monoclinic Al3As2InP2 (No. 8)
functional: SCAN+rVV10
atomic volume: 22.7 Å3/atom

monoclinic Ni2PdTi2 (No. 12)
functional: DFT-PBEsol
atomic volume: 13.2 Å3/atom

tetragonal AlCu2ScSe4 (No. 121), +1.5% (001) biaxial strain
functional: DFT-r2SCAN
lowest Γ-point phonon frequency excluding acoustic modes (imaginary reported as negative): 57.39 1/cm
average high-frequency dielectric constant: 7.555
direction-averaged n(0): 2.749

tetragonal CdNaPSe4 (No. 82)
functional: DFT-HSE06
calculated band gap Eg: 2.97 eV

tetragonal CaRhSi (No. 129)
functional: DFT-PBEsol
a: 4.075 Å
c: 6.911 Å
D_calc: 4.950 g/cm3
mean nearest-neighbour (NN) spacing: 2.623 Å

monoclinic WZr5 (No. 12)
functional: MACE-MPA-0 (machine-learned potential)
atomic volume: 22.0 Å3/atom

orthorhombic CaGe (No. 63), -3% (001) biaxial strain
functional: DFT-r2SCAN
lowest Γ-point phonon frequency excluding acoustic modes (imaginary reported as negative): 105.9 1/cm

BaHg2 (Imma)
functional: DFT-HSE06
electronic density of states near the Fermi level (within about 0.2 eV): 0.618 states/eV per atom

tetragonal Mg4P2RbSb (No. 123)
functional: PET-OMat-S (machine-learned potential)
atomic volume: 27.3 Å3/atom

tetragonal AgAl2CuSe4 (No. 121)
functional: DFT-r2SCAN
harmonic mean of the directional hole effective masses: 0.417 m0
Hill shear modulus: 23.49 GPa
VRH-averaged elastic modulus E: 63.05 GPa
single-crystal elastic constant C11: 87.20 GPa
single-crystal elastic constant C12: 59.67 GPa

tetragonal CHf2N2Nb (No. 107)
functional: DFT-PBEsol
bulk elastic modulus: 284 GPa

wurtzite ILi
functional: DFT-HSE06
D_calc: 3.384 g/cm3
mean nearest-neighbour (NN) spacing: 2.772 Å
a: 4.540 Å
c: 7.357 Å
I-site bond length averaged over the 4 nearest neighbours: 2.773 Å
observed: ILi (NaCl structure, Fm-3m): density 4.061 g/cm³ (298 K, X-ray density, X-ray diffraction); ILi (P63mc): a = 4.514, c = 7.311 Å (film, X-ray diffraction)